DFT results

Crystal; Symmetry; System; measured; Theory; Remark; Result
Sc3GaO; Cmcm; (110) surface, 6.4 Å film; -; DFT (PBEsol); -; electronic DOS in a window of about ±0.2 eV centered on the Fermi energy 1.135 states/eV per atom
rhombohedral LaCuO3; -; Al at the Cu position (AlCu), 1 in every 8 substituted; -; hybrid DFT (HSE06); doubtful: it includes the strain energy of another functional's geometry; substitution energy -6.80 eV
Cu2CdSiS4; I-42m; (100) slab, 8.1 Å slab; bulk Cu2CdSiS4 (orthorhombic, Pmn21): band gap = 2.45 eV; hybrid DFT (HSE06); -; calculated smallest direct gap 1.455 eV
tin germanide (SnGe); P63mc; (10-10) slab, 7.5-Å-thick slab passivated with hydrogen; -; HSE12s; -; calculated energy band gap 1.34 eV
LaCoBN; P4/nmm; (100) slab, 9.2 Å slab; -; DFT-LDA; -; electronic DOS in a window of about ±0.2 eV centered on the Fermi energy 0.367 states/eV per atom
Mg3GaSn4 intermetallic; Pmmm; neutral Sn on the Ga site (SnGa), 32-atom supercell, referenced to the pure elements; -; DFT (PBEsol); -; ΔEf 0.10 eV
magnesium thallium tin sulfide (MgTl2SnS4); I-42m; Sb at the Sn position (SbSn), 1 in every 4 substituted; -; DFT (r2SCAN); -; substitution energy 1.62 eV
chalcopyrite CuBSe2; I-42d; (110) surface, 9.3 Å film; -; HISS; -; valence band maximum below the vacuum level 6.18 eV
rubidium yttrium thallium chloride (RbYTl2Cl6); R3; neutral Tl vacancy (VTl) (site 2 of 2), 30-atom supercell, referenced to the pure elements; -; DFT (PBEsol); -; ΔEf 2.49 eV
MgZr5Zn4 intermetallic; P4/mmm; (110) slab, 9.4 Å slab; -; hybrid DFT (HSE06); -; calculated energy band gap 0.00 eV
gallium tantalum oxide (GaTaO4); Pnc2; (110) slab, 8.5 Å slab; -; DFT (r2SCAN); -; electron affinity 4.73 eV
hafnium titanium sulfide (HfTiS4); P21; (100) slab, 11.6 Å slab; -; DFT (r2SCAN); -; valence band maximum below the vacuum level 6.29 eV
thorium gold silicide (ThAu2Si2); I4/mmm; (100) slab, 6.5 Å slab; -; DFT (PBEsol); -; surface energy σ 1.35 J/m^2
yttrium indium carbide (Y6In2C); Fm-3m; (111) slab, 11.2 Å slab; -; hybrid DFT (HSE06); -; calculated energy band gap 0.00 eV
BiSb3Se4Te2; Cm; sheet, 3 layers; -; PBEsol+D3(BJ); doubtful; electron affinity 4.99 eV
Sn3Te2S4; -; sheet; -; DFT (r2SCAN); -; enthalpy of formation -0.34 eV/atom
Sc3PtNi2 intermetallic; P4/mmm; Lu at the Sc position (LuSc) (8-fold site), 1 in every 12 substituted; -; hybrid DFT (HSE06); -; electronic DOS in a window of about ±0.4 eV centered on the Fermi energy 0.503 states/eV per atom
La2Cu3ZnAl4 intermetallic; P-4m2; neutral Zn on the Cu site (ZnCu) (4-fold site), 30-atom supercell, referenced to the pure elements; -; DFT (r2SCAN); -; ΔEf -0.32 eV
WCo3 intermetallic; Pmmn; -; WCo3 (P63/mmc): volume = 11.69 Å³/atom (diffraction); DFT (PBEsol); -; atomic volume 11.2 Å^3/atom
Sr2Zn6Ga3; P-62m; -; -; rev-vdW-DF2; doubtful: it includes the strain energy of another functional's geometry; enthalpy of formation -0.27 eV/atom
TiSnS2Se2; Imm2; -; -; r2SCAN-L; -; electronic DOS in a window of about ±0.4 eV centered on the Fermi energy 0.231 states/eV per atom
MnSbS2Cl; Pnma; (010) slab, 3.8 Å slab; -; DFT (r2SCAN); not the ground state; net spin moment 1.00 Bohr magnetons per atom
rhodium cobalt selenide (Rh2CoSe6); C2/m; (100) slab, 9.1 Å slab; -; DFT (PBEsol); -; electronic DOS in a window of about ±0.2 eV centered on the Fermi energy 0.655 states/eV per atom
Ru2CuAl3; -; (010) film, about 12 Å thick ({110} on the underlying cubic axes), with W for the outermost Ru; -; BLYP; -; electronic DOS in a window of about ±0.2 eV centered on the Fermi energy 0.452 states/eV per atom
Y3ScPt4Ag4 intermetallic; Cm; -; -; hybrid DFT (HSE06); -; enthalpy of formation -0.89 eV/atom
calcium lanthanum iron oxide (Ca2LaFeO6); R-3; Co at the Fe position (CoFe), 1 in every 4 substituted; -; PBEsol+U; not the ground state; "net spin magnetic moment per cell 11 μB; maximum site-projected spin moment 2.852 μB"
Sc2InGa4AlAs8; Pm; -; -; PET-OMat-S (machine-learned potential); -; incompressibility 55 GPa
zinc nickel phosphide (Zn4NiP7); P1; middle one of the dopant pairs; -; DFT-LDA; doubtful: it includes the strain energy of another functional's geometry; E(pair) − E(isolated defects) -0.746 eV
hafnium titanium telluride (HfTiTe4); Imma; (110) slab, 5.5 Å slab; -; hybrid DFT (HSE06); -; valence band maximum below the vacuum level 5.42 eV
hafnium gallium tin nitride (Hf4GaSnN2); P-6m2; (11-20) slab, 6.4 Å slab; -; hybrid DFT (HSE06); -; electronic DOS in a window of about ±0.2 eV centered on the Fermi energy 0.395 states/eV per atom
silver mercury aluminum sulfide (AgHg2AlS4); I-42m; (100) slab, 11.5 Å slab; -; DFT (r2SCAN); -; surface energy σ 0.39 J/m^2
cadmium arsenide (CdAs2); Pna21; (100) slab, 10.3 Å slab; -; DFT (r2SCAN); -; valence band maximum below the vacuum level 4.74 eV